Computed values

crystal, space group, case, functional, remark, result, expt.
CaZn2P2, P-3m1, -1.5% biaxial strain in the (0001) plane, DFT (PBEsol), -, lattice constant a 3.927 Å; lattice constant c 6.790 Å; density 4.264 g/cm³; mean distance to the nearest neighbour 2.481 Å; shortest distance from Zn to its first shell of neighbours 2.381 Å; longest distance from Zn to its first shell of neighbours 2.511 Å, "unstrained CaZn2P2 (CaAl2Si2 type, P-3m1): a = 4.038, c = 6.836 Å (X-ray diffraction)"
CsRbK4Te2H2, I4/mmm, -4.5% uniaxial strain along [110], r2SCAN meta-GGA, -, mean transverse strain 1.034 %, -
cubic IrRu, Pm3̄m, -, DFT (PBEsol), -, net magnetic moment 0.37 μB per atom, -
tetragonal Mg₅S₄Te, I4̄m2, -, HSE06 hybrid DFT, -, calculated band gap 2.54 eV, -
tetragonal PdPt₂Al₃, P4/mmm, -, WC, -, volume 14.4 Å³ per atom, -
triclinic H₂InI₃Br₂, P1, -, PBEsol+D3(BJ), -, volume 28.8 Å³ per atom, -
tetragonal Ca₄Mg₄SnGe₃, I4mm, -, HSE06 hybrid DFT, -, calculated band gap 0.39 eV, -
In4AlSb5, I-4m2, +2.25% shear strain between [110] and [001], r2SCAN meta-GGA, -, mean distance to the nearest neighbour 2.785 Å; shortest distance from In to its first shell of neighbours 2.819 Å; longest distance from In to its first shell of neighbours 2.842 Å, -
orthorhombic BaSrMg₄Au₂Ag₂, Amm2, -, rVV10, -, calculated band gap 0.00 eV, -
Sc2SiGeSe6, R3, -, HSE06+D3(BJ), -, calculated smallest direct gap 2.014 eV, -
rhombohedral LiCNS, R3m, -, r2SCAN meta-GGA, -, formation energy -0.45 eV per atom, -
Ir4Sb4Se3S, R3, on the lattice of Ir4Bi4Se3S, HSE06 hybrid DFT, -, calculated band gap 1.83 eV, -
InYScAl, F-43m, -, rSCAN, -, formation energy -0.49 eV per atom, -
HfZr2CN2, Immm, -, HSE06 hybrid DFT, -, density of states within about 0.2 eV of the Fermi level 0.216 states/eV per atom, -
orthorhombic Cs₂Na₂HfTe₄, C222, -, PET-OMat-S (machine-learned potential), -, volume 45.8 Å³ per atom, -
rhombohedral CaZn₃SeTe₃, R3m, -, HSE06 hybrid DFT, -, calculated band gap 2.23 eV, -
NaLi3Cl2I2, C2, -, PET-MAD-S 1.6 (machine-learned potential), -, volume 27.9 Å³ per atom, -
orthorhombic CaCu₂, Imma, keeping the CaAu₂ lattice, DFT (PBEsol), without LO-TO splitting, highest zone-center phonon frequency 184 cm⁻¹, -
Mo6RhCu, Pm-3, -, MACE-MPA-0 (machine-learned potential), -, shear modulus (Hill average) 84.61 GPa; Young's modulus (Hill average) 230.7 GPa; elastic constant C11 449.1 GPa; elastic constant C12 196.5 GPa; elastic constant C44 64.38 GPa; Poisson's ratio (Hill average) 0.363, -
monoclinic BeCdGeS₂O₂, C2, -, DFT (PBEsol), -, mean electron effective mass 0.24 electron masses, -
trigonal Ru₅Ge, P3̄m1, -, optPBE-vdW, -, density of states within about 0.2 eV of the Fermi level 1.266 states/eV per atom, -
10H-SiC, P3m1, at 16 GPa, DFT-LDA, -, volume 9.5 Å³ per atom, SiC (P3m1) at ambient pressure: volume 10.34 Å³/atom (diffraction)
AuAlS2, C2/c, "+1.5% biaxial strain in the (001) plane, other dimensions held", DFT (PBEsol), doubtful, mean electronic relative permittivity 9.067; long-wavelength refractive index (mean over directions) 3.011, -
orthorhombic Rb₃K₃OS₂, Fmm2, -, r²SCAN+D3(BJ)-ATM, -, formation energy -1.19 eV per atom, -
tetragonal BAl₂P₂As, I4̄m2, -, HSE06 hybrid DFT, -, calculated band gap 1.49 eV, -
MoNi5, Cmmm, -, HSE06 hybrid DFT, -, formation energy 0.15 eV per atom, -
Zr4C2SbS, P-6m2, -, r2SCAN meta-GGA, doubtful, resistivity from phonons at 300 K (along c) 88.83 μΩ cm, -
cubic Li₆PO₅Br, F4̄3m, -, SOGGA, -, lowest optical phonon at the zone centre (negative if imaginary) 82.17 cm⁻¹; mean electronic relative permittivity 2.955; long-wavelength refractive index (mean over directions) 1.719; birefringence (extraordinary less ordinary index) 0.000, -
monoclinic MgCdHgZnS₄, Pm, -, DFT (PBEsol), -, formation energy -0.76 eV per atom, -
Ca3AuIn2, P4/mmm, -, HSE06 hybrid DFT, -, volume 27.2 Å³ per atom, -
Hf3S2Se3Te, P3m1, -0.8% biaxial strain in the (0001) plane, r²SCAN+D3(BJ), -, volume 24.8 Å³ per atom, -
CuZnScSe3, Cm, -, PET-OMat-S+D3(BJ) (machine-learned potential), -, formation energy -0.80 eV per atom, -